| Crystal | Symmetry | Case | expt. | Method | Remark | Result |
|---|---|---|---|---|---|---|
| Al2In4P3N3 | Cm, #8 | - | - | PET-OMat-S (machine-learned potential) | - | volume 18.6 Å³/atom |
| Cs3Sr intermetallic | Pm-3m, #221 | - | - | PBEsol | - | C44 2.92 GPa; Poisson's ratio (Hill) 0.293 |
| cubic perovskite TiSrO3 | - | +3% uniaxial strain along [001] | unstrained TiSrO3 (cubic perovskite, Pm-3m): highest zone-centre phonon = 544 cm⁻¹ (single crystal, 300 K, infrared ellipsometry) | r2SCAN+D3(BJ) | without LO-TO splitting | ω_max(Γ) 542 cm^-1 |
| B2 WTa | - | - | - | revPBE | doubtful: it includes the strain energy of another functional's geometry | energy per atom referenced to the P2/m structure -46.19 meV atom⁻¹ |
| B2Te5 | I4/m, #87 | - | - | HSE03 | - | calculated band gap Eg 0.97 eV |
| SnTe (tin telluride) | - | freestanding sheet | - | HSE06 | - | calculated band gap Eg 1.00 eV |
| AgGaTe2 | I-42d | - | band gap = 1.32 eV (chalcopyrite, 300 K) | HSE06@PBE | - | calculated band gap Eg 1.07 eV |
| LuInGa2O6 (lutetium indium gallium oxide) | P-3m1, #164 | -3% biaxial strain in the (0001) plane | - | HSE06@PBE | - | calculated band gap Eg 4.04 eV |
| PbZrO3 | Pm-3m | on the lattice of PbTiO3 | - | PBE0 | - | calculated band gap Eg 4.14 eV |
| MnNa2Ge3O9 | P6_3/m, #176 | - | - | r2SCAN | - | net magnetic moment μ 0.00 μ_B/atom |
| CaSrZr2O6 | P4/mmm | - | - | revTPSS | - | effective mass of electrons 0.50 mₑ |
| Th3Si2 (thorium silicide) | P4/mbm, #127 | - | - | PBEsol | without LO-TO splitting | ω_max(Γ) 345 cm^-1 |
| GaSBr | - | freestanding sheet | - | vdW-DF-cx | - | effective mass of electrons 0.63 mₑ |
| TiMo3 | Cmmm | - | - | SevenNet-l3i5 (machine-learned potential) | without LO-TO splitting | ω_max(Γ) 230 cm^-1 |
| Ag2TmB2C | I4/mmm, #139 | on the lattice of TmNi2B2C | - | PBE | - | net magnetic moment μ 0.23 μ_B/atom |
| CaZrO3 (calcium zirconium oxide) | R-3, #148 | - | CaZrO3 (Pnma): formation enthalpy = -1765.2 kJ/mol, or -3.6591 eV/atom (298 K) | MACE-MPA-0+D3(BJ) (machine-learned potential) | - | ΔEf -3.48 eV/atom |
| Ge2HfSnO6 | I4mm, #107 | at 6 GPa | - | HSE06@PBE | - | calculated band gap Eg 2.64 eV |
| Li3PS4 | I-42m, #121 | +2% uniaxial strain along [110] | - | HSE06@PBE | - | calculated band gap Eg 3.95 eV |
| SiGe2N4 | P21/m | +1% biaxial strain in the (001) plane | - | r2SCAN | - | E_strain 2.724 meV atom⁻¹; mean in-plane stress (negative in compression) 3.968 GPa |
| HfSnS4 (hafnium tin sulfide) | P3m1, #156 | - | - | rev-vdW-DF2 | - | C13 10.09 GPa; C33 33.55 GPa; C44 7.79 GPa; Poisson's ratio (Hill) 0.244 |
| BaSrHf2O6 (barium strontium hafnium oxide) | Fm-3m, #225 | -2.4% biaxial strain in the (001) plane | - | PBE | - | volume 14.1 Å³/atom |
| IrNiSi4 (iridium nickel silicide) | R-3m, #166 | - | - | PBEsol | - | D(E) averaged from about 0.2 eV below to about 0.2 eV above EF 0.220 states/eV per atom |
| Al2NP | R3m, #160 | -1.2% biaxial strain in the (0001) plane | - | PBEsol | - | εzz (z normal to the (0001) plane) 0.612 % |
| Hf2TiSnS8 (hafnium titanium tin sulfide) | - | freestanding sheet | - | HSE06 | - | calculated Eg (direct) 1.507 eV |